ScZr2Si3 in Cmcm
functional: DFT (PBE)
magnetic moment: 0.00 μ_B/atom

KNaPb2Se3 in No. 2
functional: r2SCAN+rVV10
magnetic moment: 0.00 μ_B/atom

SrPa2O6 in No. 71
functional: r2SCAN meta-GGA
volume: 13.6 A^3/atom

Si3O4F4 in I-42d
functional: DD-r2SCANH
calculated VBM–CBM gap: 14.38 eV

K2CuMnF6 in No. 127
functional: r2SCAN+U
volume: 14.0 A^3/atom

B3P3N8 in Pm
functional: r2SCAN meta-GGA
magnetic moment: 0.00 μ_B/atom

Mn2O3(OH) in No. 11
functional: r2SCAN+rVV10
largest local moment: 3.19 μB
magnetization: 0.18 T
energetic preference for ferromagnetism over the lowest-lying alternative ordering: -30.7 meV per magnetic atom

GeAs2Te in No. 160
functional: r2SCAN+rVV10
density ρ: 5.82 g/cm3
signed distance to the hull of all other phases (positive above): 53 meV per atom
cohesive energy Ec: 3.16 eV atom⁻¹
total DOS at the Fermi energy: 0.08 per eV per atom

CuAlGe2N4 in No. 7
functional: r2SCAN meta-GGA
density ρ: 5.54 g/cm3
signed distance to the hull of all other phases (positive above): 61 meV per atom
cohesive energy Ec: 4.74 eV atom⁻¹

Ca3Al in No. 63
functional: DFT (PBE)
formation enthalpy: -0.10 eV atom⁻¹

cubic perovskite rubidium tantalate
functional: r2SCAN meta-GGA
density ρ: 7.96 g/cm3
signed distance to the hull of all other phases (positive above): 24 meV per atom
cohesive energy Ec: 6.28 eV atom⁻¹

CrNbVO6 in No. 33
functional: r2SCAN+U
calculated VBM–CBM gap: 1.00 eV

Ce2Mn2Fe15 in R-3m
functional: DFT (PBE)
formation enthalpy: 0.02 eV atom⁻¹

Y6Co2In in No. 71
functional: r2SCAN meta-GGA
largest local moment: 1.23 μB
magnetization: 0.02 T
magnitude of the spin polarization at the Fermi level: 0.0 %
energetic preference for ferromagnetism over the lowest-lying alternative ordering: 5 meV per magnetic atom

α-trilithium nitride, gap: HSE06
functional: the Bethe-Salpeter equation (on r2SCAN's bands)
BSE-calculated electron–hole binding energy of the lowest-lying spin-singlet exciton: 0.175 eV
energy offset ΔE of the lowest optically bright exciton from the lowest singlet state: 0.000 meV
total oscillator strength density of the lowest-lying bright exciton: 0.63 per nm³
polarization-maximized oscillator strength of the lowest bright excitonic transition: 0.9 per nm³

Li2AuBi in No. 216
functional: derived from the RPA on formation and cohesion (on PBEsol's orbitals)
random-phase approximation (RPA) formation energy E_f normalized per Li atom: -0.90 eV

AgO in P42/mmc
functional: DFT (PBEsol)
logarithmic average phonon frequency ω_log: 18.5 meV
clean-limit London penetration depth: 77 nm
intrinsic coherence length ξ0: 47 nm
superconducting gap variation over the Fermi surface: 42 %
λep⟨(ħω)²⟩: 629 meV²

Mg3Co5Ni4B6 in No. 3
functional: r2SCAN meta-GGA
formation enthalpy: -0.29 eV atom⁻¹

RbAg2VS4 in No. 121
functional: r2SCAN+rVV10
formation enthalpy: -0.77 eV atom⁻¹

ordered Sr0.5Ca0.5SiN2 in No. 7
functional: r2SCAN meta-GGA
calculated VBM–CBM gap: 3.60 eV

Ti3AlC4 in No. 71
functional: r2SCAN meta-GGA
modulus of elasticity in shear: 169 GPa
modulus of elasticity in tension: 409 GPa

NaVWO6 in No. 143
functional: DFT (PBEsol)
calculated Eg^dir: 3.02 eV

LiTl4Cl5 in No. 83
functional: r2SCAN meta-GGA
magnetic moment: 0.00 μ_B/atom

CaMnI4 in No. 12
functional: r2SCAN+rVV10
volume: 36.9 A^3/atom

MgCoGa2 in P21/c
functional: DFT (PBE)
density ρ: 6.01 g/cm3
cohesive energy Ec: 3.22 eV atom⁻¹
total DOS at the Fermi energy: 0.22 per eV per atom

NdFe4P12 in Im-3
functional: r2SCAN meta-GGA
volume: 13.9 A^3/atom
measured: volume 14.00 Å³/atom (diffraction)

Mn2RhPt in No. 139
functional: r2SCAN meta-GGA
largest local moment: 3.91 μB
magnetization: 0.00 T
magnitude of the spin polarization at the Fermi level: 0.0 %
energetic preference for ferromagnetism over the lowest-lying alternative ordering: -12 meV per magnetic atom

Na2GeP2Se6 in No. 149
functional: r2SCAN+rVV10
calculated VBM–CBM gap: 1.42 eV

arsenious oxide (As2O3) in No. 114
functional: DFT (PBE)
formation enthalpy: -1.18 eV atom⁻¹
measured: As2O3 (phase not stated): formation enthalpy -656.8 kJ/mol, or -1.361 eV/atom

TbMgZn in P-62m
functional: DFT (PBE)
incompressibility: 54 GPa

Ag2CaTiO4 in No. 58
functional: DFT (PBE)
volume: 14.3 A^3/atom

SnBiAsTe in R3m
functional: r2SCAN+rVV10
volume: 29.4 A^3/atom